AgBC4N4 (P-43m) | crystal optics for second-harmonic generation (r2SCAN's bands, shifted to HSE06's gap) | birefringence at 1550 nm 0.000
BN (F-43m), wavelength: 1550 | crystal optics for second-harmonic generation (r2SCAN's bands, shifted to HSE06's gap) | birefringence at 1550 nm 0.000 [lab value: BN (hexagonal layered (hBN), P63/mmc): size of the birefringence = 0.9 (single crystal, at 250 nm, optically negative, imaging spectroscopic ellipsometry)]
Zn₂PCl (No. 33), wavelength: 1550 | crystal optics for second-harmonic generation (r2SCAN's bands, shifted to HSE06's gap) | birefringence at 1550 nm 0.022 | minimum phase-matchable second-harmonic wavelength λSH 1174 nm